Computed values

Calculations on orthorhombic BaUO₄ (barium uranium oxide) (Pbcm) with r2SCAN+rVV10 yield a mass per unit volume of 7.60 g/cm³, an energy above the lowest-energy combination of other phases of -73 meV atom⁻¹ and an atomization energy per atom of 6.75 eV/atom. Measurements on it find a density of 7.56 g/cm³ (orthorhombic, 298 K). With r2SCAN+rVV10, we obtain for rhombohedral Y₂Mn₃Te₃O₁₈ (R32) a B_0 of 128 GPa. With r2SCAN, we obtain for triclinic KSc₁₇Se₂₅ (potassium scandium selenide) (P1) a mass per unit volume of 4.08 g/cm³, an energy above the lowest-energy combination of other phases of 32 meV atom⁻¹, an atomization energy per atom of 5.01 eV/atom and an electronic DOS g(E_F) of 0.21 per eV per atom. Calculations on C2H6ON2 (P21/c) with r2SCAN+rVV10 yield an average volume per atom of 8 Å3/atom. As measured, C2H6ON2 (P21/c) has a volume of 8.20 Å³/atom (100 K, diffraction). Calculations on trigonal Al₂V₄O₉ (aluminum vanadium oxide) (P3̄c1) with HSE06 (remark: the magnetic order is undecided) yield a net magnetic moment μ of 0.0 Bohr magnetons per atom. With HSE06, we obtain for InSiAsO6 (P-31c) a net magnetic moment μ of 0.0 Bohr magnetons per atom. With r2SCAN+rVV10, we obtain for a (001)-oriented surface of tetragonal K₅(CN₂)₂Br (I4/mmm) (remark: may be polar) a specific surface energy of 1.0 J/m2. With PBEsol, we obtain for orthorhombic Si₅O₄N₄ (Pmc2₁) a mass per unit volume of 2.75 g/cm³ and an energy above the lowest-energy combination of other phases of 5 meV atom⁻¹.